Computed values

## L12 TiRh3
PBEsol results
V/N: 14 Å^3/atom
lab value: volume = 13.96 Å³/atom (diffraction)

## ZrSnO4 (P-4m2), 1 + 1 superlattice
rigid-ion Morse (force field) results
remark: doubtful
V/N: 11 Å^3/atom

## AgAuF4 (Pmmn), 2 + 2 superlattice
LDA results
V/N: 14 Å^3/atom
lab value: AgAuF4 (I4/mcm): volume = 15.12 Å³/atom (diffraction)

## Zn2Cd2SeTe3 (R3m), 2 + 2 superlattice
Stillinger-Weber (force field) results
V/N: 30 Å^3/atom

## Zn2VS4 (I-4)
r²SCAN results
V/N: 21 Å^3/atom

## 1T-TaS2
r2SCAN+D3(BJ) results
V/N: 19 Å^3/atom
lab value: TaS2 (Fmm2): volume = 35.06 Å³/atom (diffraction)

## L21 TaNi2Al
HSE06 results
V/N: 13 Å^3/atom

## AuPO2 (Pm)
HSE06+D3 results
V/N: 15 Å^3/atom

## CsKCAs2 (Cm), 3/3 superlattice
r2SCAN+D3(BJ) results
V/N: 35 Å^3/atom

## Mo2SiP (Pmc21), 1/1 superlattice
PBEsol results
V/N: 14 Å^3/atom

## CuPt-type PtAg
EAM (force field) results
V/N: 15 Å^3/atom

## KAgBr2 (Pmmm), 3 + 3 superlattice
LDA results
V/N: 27 Å^3/atom

## GdLuTi4Ir4 (P4/mmm), 1/1 superlattice
MACE-MPA-0 (machine-learned potential) results
V/N: 19 Å^3/atom

## Ba2Sr2Hg3Ga (Pmm2), 1/1 superlattice
r²SCAN results
V/N: 35 Å^3/atom

## Sn3SSeTe (Imm2)
SG4 results
V/N: 27 Å^3/atom

## HfRuGe (P-6m2)
PBEsol results
V/N: 16 Å^3/atom